Computed values

With r²SCAN+D3(BJ), we obtain for SiF4 [I-43m] a calculated direct band gap of 9.621 eV.

With DFT-PBEsol, we obtain for NbTaLa2O8 [C2] a calculated direct band gap of 3.912 eV.

With HSE06+D3, we obtain for Al2Si4Se11 [P-1] a calculated direct band gap of 2.563 eV and a harmonic average of the effective mass of holes over crystal directions of 1.861 m_e.

With hybrid DFT (HSE06), we obtain for Ti2SrBaO6 [Pmm2] a calculated direct band gap of 3.884 eV. When Ti2SrBaO6 (alloy, Pm-3m) is measured, the smallest direct gap is 3.96 eV (film, optical transmittance).

With hybrid DFT (HSE06), we obtain for PbBeNa2P2 [P3m1] (under biaxial strain of -1% in the (0001) plane) a calculated direct band gap of 1.097 eV, an E_strain of 2.096 meV/atom and an avg. in-plane stress (+ = tension) of -1.428 GPa.

Calculations on ZrO2 [I41/amd] (on the lattice of PbO2) with hybrid DFT (HSE06) yield a calculated direct band gap of 5.288 eV. Experimentally, unstrained ZrO2 (monoclinic, P21/c) has a smallest direct gap of 5.3 eV (electron energy loss spectroscopy).

Calculations on 1T-HfS2 (+2% strain applied along the [0001] axis) with DFT (r2SCAN) yield a calculated direct band gap of 2.094 eV.

Calculations on Al2In2Sc3N7 [R3m] with r²SCAN+D3(BJ)-ATM yield a calculated direct band gap of 1.826 eV.